DFT results

BaAl2O4 in P6322 | r2SCAN | mean atomic volume: 15 Å³/atom [observed: volume = 14.88 Å³/atom (diffraction)]